Simulation summary

C10H14O4Pt (P-1), (001) in-plane biaxial strain of -2.4%; r2SCAN+rVV10; volume 8.7 Å^3/atom; vs experimental value: unstrained C10H14O4Pt (P-1): volume 9.54 Å³/atom (200 K, diffraction)
ZrSi4C5 (R3m); GGA-PBEsol; calculated electronic band gap 0.71 eV
CaMgPH (R-3m), (0001) in-plane biaxial strain of +1%; TPSS; volume 18.9 Å^3/atom
CoAl2 (Fddd), on the lattice of CoCd2; r²SCAN; average nearest-neighbor distance 2.619 Å; ⟨dNN⟩ (Al site, 15-fold coordination) 3.196 Å
W2CrSe4Te2 (P3m1); GW (G0W0@r2SCAN); calculated minimum direct band gap 0.901 eV
intermetallic MgIrLi2 (I4/mmm); PET-OMat-S (machine-learned potential); volume 14.7 Å^3/atom
hexagonal Ta2N (P-31m), (0001)-plane biaxial strain: +1.5%, cell clamped out of plane; PET-OMat-S (machine-learned potential); energy difference ΔE with respect to the unstrained lattice 11.55 meV per atom; direction-averaged in-plane stress σip (positive for tension) 8.730 GPa
intermetallic VMnCo4Ga2 (R-3m); r²SCAN; mean density of states in a window of roughly ±0.4 eV centred on EF 0.566 states/eV per atom; spin polarisation near the Fermi level 28.64 %; maximum atom-resolved spin moment 3.308 Bohr magnetons
barium titanium oxide (BaTi2O5) (C2/m); r2SCANh; calculated minimum direct band gap 3.632 eV
ScB4Sb5 (I-4); r²SCAN; hole effective mass (harmonic mean over directions) 0.423 m₀
Be3ZnS2Te2 (P3m1); AK13 (remark: doubtful); me* 0.67 m₀
lanthanum osmium mercury carbide (LaOs2Hg2C) (P4/mmm); LDA (remark: without LO-TO splitting); highest-frequency Γ mode without LO–TO splitting 487 1/cm